r²SCAN gives V_Rb× in RbBC4N4 (space group I4_1/a) (supercell size: 40 atoms) a mean outward shift of the defect site's first shell of neighbours of 0.176 Å and a largest shift of a host atom of 0.243 Å. HISS gives the (11-20) surface of CaSn2Te3 (space group P-3m1) (6.7 Å film) an ionization energy of 4.6 eV. HSE06 predicts that Mo4W3Ta4 (110) (space group C2/m) (slab thickness = 8.9 Å) has a computed band gap of 0.0 eV. MS-PBEl gives AuPd8Ca3 (space group Cm) a density of states within about 0.4 eV of the Fermi level of 0.558 states/eV per atom. PBEsol gives Al6FeMnSc8 (space group I4/mmm) a net magnetic moment of 0.0 μB/atom. HLE17 predicts that H_O in rutile-type SiO2 (doped with 12.5% hydrogen) has a computed widest gap near the Fermi level of 3.211 eV and a computed gap between filled and empty levels of 0.000 eV. Experiment gives undoped SiO2 (P42/mnm) an optical gap of 8.75 eV (single crystal, 290 K, optical absorption threshold). BEEF-vdW gives ordered Sc3AsSe0.5S1.5 (space group C2) a density of states within about 0.4 eV of the Fermi level of 0.490 states/eV per atom and an energy of mixing from Sc3AsSe2 and Sc3AsS2 in the Immm structure of 1.713 meV/atom. HSE06 gives ordered Mg0.125Hg0.125Zn0.75Se0.125S0.125Te0.75 (space group Cm) a computed band gap of 1.5 eV. r²SCAN predicts that Ag_Mn in GaMnGe (space group P4/nmm) (site fraction 1/8) (remark: doubtful) has a net spin moment of the cell of 22.77 μB. HSE06 gives In4CdAs4Se (space group R3m) a computed band gap of 0.4 eV. r²SCAN predicts that Br_S (site 3 of 8) in ordered Mg0.25Hg0.125Zn0.625S (space group P3m1) (site fraction 1/24) has a lattice constant a of 3.925 Å, a lattice constant c of 25.84 Å, a mean distance from the doped site to its 4 nearest neighbours of 2.709 Å and a change in volume per atom of 2.321 %. mBJ gives Cs2CdTiO4 (space group I-4) an onset of strong absorption (10 per μm) of 5.405 eV, a reflectance at 589 nm of 8.018 %, a refractive index at 589 nm of 1.790, an extinction coefficient at 589 nm of 0.000, a refractive index at 193 nm of 2.181 and an extinction coefficient at 193 nm of 0.607.